SrSbNO2 (Ima2) | PET-OMAD-S (machine-learned potential) | average volume per atom 13 Å^3/atom
Ga2In2N3As (Pm) | HSE06 | average volume per atom 16 Å^3/atom
Ge5C (P3m1) | PET-OMat-S (machine-learned potential) | average volume per atom 20 Å^3/atom
Ba4SbI2Cl3 (Cm) | r2SCAN+D3(BJ) | average volume per atom 43 Å^3/atom
WBaAs3 (C2/m) | r2SCAN | average volume per atom 29 Å^3/atom
VTaCu6Se8 (P-4m2) | r2SCAN | average volume per atom 22 Å^3/atom
Pd2SrGeP (I4mm) | LDA | average volume per atom 18 Å^3/atom
SnTa3 (Pm-3n), uniaxially strained by -1% along [111] | r2SCAN | average volume per atom 19 Å^3/atom; vs measured: unstrained SnTa3 (Pm-3n): volume = 18.36 Å³/atom (diffraction)
NiCuGe3O8 (Cm), (100) plane strained biaxially by -2.25% | r2SCAN | average volume per atom 10 Å^3/atom
MgZn3S3Se (Amm2) | LDA | average volume per atom 20 Å^3/atom
ZrS2 (P63mc) | BEEF-vdW | average volume per atom 25 Å^3/atom
In6Hg3Hf2La (C2/m) | r2SCAN+SOC | average volume per atom 23 Å^3/atom
TePCl (P3m1) | r2SCAN+D3(BJ) | average volume per atom 25 Å^3/atom
VCo (Pm-3m) | LDA | average volume per atom 11 Å^3/atom
PbSi3CGe3 (Pmm2) | LDA | average volume per atom 20 Å^3/atom
PbSnNb10 (C2/m), uniaxially strained by -1.5% along [100] | BEEF-vdW | average volume per atom 19 Å^3/atom